KNaRhH5 (potassium sodium rhodium hydride) (Amm2); DFT-r2SCAN; volume 13 Å³ per atom
zirconium sulfocarbide MAX phase; r2SCAN+rVV10; volume 15 Å³ per atom [expt.: volume = 15.12 Å³/atom (diffraction)]